First-principles data

Formula; Space group; System; Method; Remark; Result; measured
Ba2RuFeO6; P4/mmm; P4/mmm order with 33% unlike pairs; GGA-PBEsol; doubtful; volume 12.3 Å^3/atom; -
In2GaBNP3; P1; -1% (010) biaxial strain; GW (G0W0 from r2SCAN); -; calculated E_gap 0.68 eV; -
La3YAu4Pb4; C2/m; same cell size and shape as La3YAu4Ge4; BLYP; -; calculated E_gap 0.00 eV; -
AlBiTe; Pnma; -; HSE; -; calculated Eg^dir 1.284 eV; -
Mn3Pt; P-4m2; uniaxially strained by +1.6% along [100], zero transverse strain; PBEsol+DMFT; -; "long-time d-shell moment in the paramagnet (maximum over sites) 3.097 μB; maximum equal-time d-shell moment 3.381 μB"; -
NbNiCo2; P4/mmm; -; AM05; -; "DOS near EF (about ±0.2 eV) 0.804 states/eV per atom; average Fermi velocity 2.223 10⁵ m/s; near-EF spin polarization -31.11 %; largest atomic spin magnetic moment 0.317 μB"; -
InGaTe2; I4/mcm; -; PET-MAD-S 1.6 (machine-learned potential); -; volume 30.8 Å^3/atom; -
ZrTiSn2S8; C2/m; -; r²SCAN; doubtful; direction-averaged hole mass mh (harmonic mean) 0.432 mₑ; -
InGa4P2Bi3; Imm2; -; PET-MAD-S 1.6 (machine-learned potential); -; "GH 25.96 GPa; VRH Young's modulus 65.76 GPa; ν_VRH 0.266; longitudinal wave velocity of the polycrystalline aggregate 3.544 km/s; polycrystalline transverse sound velocity 2.000 km/s; elastic-constant Debye temperature TD 218.9 K"; -
Ta5Nb3; P4/mmm; -0.75% biaxial strain in the (001) plane; SOGGA; -; "DOS near EF (about ±0.2 eV) 1.392 states/eV per atom; average in-plane stress (σxx + σyy)/2 (tensile > 0) -1.880 GPa"; -
TiSeHBr; R3m; -; rev-vdW-DF2; -; conduction-band effective mass 1.15 mₑ; -
ZrSi2; Cmcm; +0.75% uniaxial strain along [100]; r²SCAN; -; "unit-cell parameter a 3.716 Å; unit-cell parameter b 14.84 Å; cell length c 3.659 Å; crystal density 4.853 g/cc; mean nearest-neighbour (NN) spacing 2.575 Å; shortest Zr nearest-neighbour distance 2.728 Å"; "ZrSi2 (Cmcm): a = 3.72, b = 14.76, c = 3.67 Å (diffraction, on the paper's own axes); unstrained ZrSi2 (Cmcm): density = 4.9 g/cm³ (theoretical density)"
orthorhombic KNbO3; -; [001]–[100] shear strain: +3%; GGA-PBEsol; doubtful; direction-averaged hole mass mh (harmonic mean) 1.583 mₑ; -
CoAu5In2; Pmm2; -; MACE-MPA-0 (machine-learned potential); -; heat of formation 0.00 eV per atom; -
BaAl2Ga2O7; P63/m; at 6 GPa; HSE; -; "unit-cell parameter a 4.955 Å; cell length c 13.30 Å; crystal density 5.199 g/cc; mean nearest-neighbour (NN) spacing 1.867 Å; shortest Ba nearest-neighbour distance 2.741 Å; longest Ba bond length in the first coordination shell 2.861 Å"; -
Na3PuO4; Fmmm; +3.6% (001) biaxial strain; SOGGA; -; largest atomic spin magnetic moment 3.311 μB; -
RbLiH2Br2Cl2; C2; ε_[010] = +2.4%, uniaxial; r²SCAN; -; volume 25.8 Å^3/atom; -
Mg2Ta2O7; C2/m; ε_[100] = -0.5%, uniaxial; r²SCAN; -; calculated Eg^dir 4.503 eV; -
Zr4C2NO; P-1; -; SevenNet-l3i5 (machine-learned potential); -; bulk modulus B 231 GPa; -
KInBa2Br6; R3; -; BLYP; -; conduction-band effective mass 1.17 mₑ; -
Sc3CoAg2; Cmmm; -; HSE; -; volume 18.4 Å^3/atom; -
CuSc2AlO5; P3m1; same cell size and shape as CuGa2AlO5; r2SCAN+rVV10; -; "mean nearest-neighbour (NN) spacing 1.955 Å; ⟨d⟩ from the Sc site to its 3 NNs 1.926 Å"; -
C20H10F8O4; P-1; -; HSE06+D3(BJ); -; conduction-band effective mass 3.80 mₑ; -
TaCo3Al2; P4/mmm; -; HSE; doubtful: it includes the strain energy of another functional's geometry; heat of formation -0.27 eV per atom; -
CrAsSiO; Pmma; -; LDA; -; net magnetization 0.59 μB/atom; -
FeCuSbAsO6; R3; -; r²SCAN; -; largest atomic spin magnetic moment 1.997 μB; -
MgHg3Te4; R3m; -; GGA-PBEsol; -; heat of formation -0.29 eV per atom; -
TiCu6Al; Pmm2; -; MGGAC; -; "reflectance at 589 nm 55.07 %; index of refraction n for 589 nm light 3.319; imaginary refractive index (589 nm) 3.301; index of refraction n for 193 nm light 1.202; imaginary refractive index (193 nm) 2.102"; -
La2ZnPtO6; R-3; -; GGA-PBEsol; -; "polycrystalline transverse sound velocity 2.479 km/s; elastic-constant Debye temperature TD 359.7 K"; -
Ti4AlC2Se; P-6m2; -; GAM; -; volume 13.5 Å^3/atom; -
Hf2TaVS8; P3m1; same cell size and shape as Hf2TaZrS8; r²SCAN; doubtful; DOS near EF (about ±0.4 eV) 0.349 states/eV per atom; -
SrPbZn2O2S2; P3m1; ε_[11-20] = +2.4%, uniaxial; r2SCAN+rVV10; -; "onset of the high-absorption region (α ≥ 10/μm) 3.370 eV; reflectance at 589 nm 19.45 %; index of refraction n for 589 nm light 2.578; imaginary refractive index (589 nm) 0.000; index of refraction n for 193 nm light 2.307; imaginary refractive index (193 nm) 1.355"; -